With PBE0, we obtain for YCuTe2 (P3m1, trigonal) (+1.2% (10-10) biaxial strain) a calculated band gap of 1.8 eV. In the lab, unstrained YCuTe2 (low-temperature trigonal, P-3m1) shows a band gap of 0.6 eV (ceramic).
Calculations on BeMnSbCl (Cm, monoclinic) with rev-vdW-DF2 yield a density of states within about 0.2 eV of the Fermi level of 0.173 states/eV per atom and a largest spin moment on one atom of 3.976 μB.
With WC, we obtain for In2GaAs3 (Imm2, orthorhombic) an energy of formation of -0.2 eV/atom.
Calculations on Fe2CoNiB2 (Pma2, orthorhombic) with r2SCAN+rVV10 yield a density of states within about 0.4 eV of the Fermi level of 0.585 states/eV per atom, a spin polarisation near the Fermi level of -51.22 % and a largest spin moment on one atom of 2.404 μB.
With DFT (r2SCAN), we obtain for HfZrTi2Mo2N6 (Pm) (+2% biaxial strain in the (001) plane, other dimensions held) a mean distance to the nearest neighbour of 2.130 Å, a shortest distance from Zr to its first shell of neighbours of 2.187 Å and a longest distance from Zr to its first shell of neighbours of 2.284 Å.
Calculations on α-Bi2SeO5 (-4.5% (100) biaxial strain, out-of-plane dimension fixed) with r2SCAN+D4 (remark: doubtful) yield a hole mass (harmonic mean over directions) of 2.378 m_e.
Calculations on Ba2HgIn2O6 (R-3m, rhombohedral) with PBE+D3 yield a calculated band gap of 0.3 eV.
Calculations on AuInSSe (R3m, rhombohedral) with DFT (PBE) yield a density of states within about 0.2 eV of the Fermi level of 0.495 states/eV per atom and a mean Fermi velocity of 5.219 10⁵ m/s.
Calculations on AlMo (P3m1, trigonal) with DFT (PBE) yield a density of states within about 0.2 eV of the Fermi level of 0.895 states/eV per atom.
Calculations on Mg6GaSb (P-6m2) with LDA+SOC yield a density of states within about 0.2 eV of the Fermi level of 0.408 states/eV per atom.
With DFT (r2SCAN), we obtain for Sc5GaN6 (P4/mmm, tetragonal) (using the Sc5InN6 cell parameters) (remark: without LO-TO splitting) a top optical phonon of 682 cm-1.
With DFT (r2SCAN), we obtain for In3GaP4 (Amm2, orthorhombic) (remark: without LO-TO splitting) a top optical phonon of 345 cm-1.
With PET-OMat-S (machine-learned potential), we obtain for PtNiSi (F-43m, cubic) (remark: without LO-TO splitting) a top optical phonon of 263 cm-1.
With DFT (PBEsol), we obtain for Na2MgSn (P63/mmc) (+1% uniaxial strain along [0001]) a lattice constant a of 5.016 Å, a lattice constant c of 10.06 Å, a density of 2.864 g/cm³, a mean distance to the nearest neighbour of 3.104 Å, a shortest distance from Mg to its first shell of neighbours of 2.896 Å and a longest distance from Mg to its first shell of neighbours of 2.896 Å. Experimentally, unstrained Na2MgSn (P63/mmc) has a = 5.049, c = 10.095 Å (293 K, diffraction).
Calculations on a 2D slab of WSSe with revPBE yield a calculated smallest direct gap of 1.645 eV.
With DFT (PBEsol), we obtain for WN2 (Fd-3m, cubic) (remark: doubtful) a hole mass (harmonic mean over directions) of 0.344 m_e.